How well do first-principles methods describe Heusler LuNi2Sn (Fm-3m)?

Volume: calculated: rSCAN 15.99 Å³/atom; r2SCAN+rVV10 15.74 Å³/atom; LDA 15.12 Å³/atom; MS2 15.56 Å³/atom; PET-OMAD-S (machine-learned potential) 15.75 Å³/atom; vdW-DF-cx 15.92 Å³/atom; CHGNet 0.3.0 (machine-learned potential) 16.47 Å³/atom; PBE 16.46 Å³/atom; PBEsol 15.71 Å³/atom; r2SCAN 15.94 Å³/atom; N12 15.92 Å³/atom | measured: 15.97 Å³/atom (diffraction)
Lattice constant a: calculated: PBEsol 6.311 Å; r2SCAN 6.342 Å | measured: 6.345 Å (diffraction)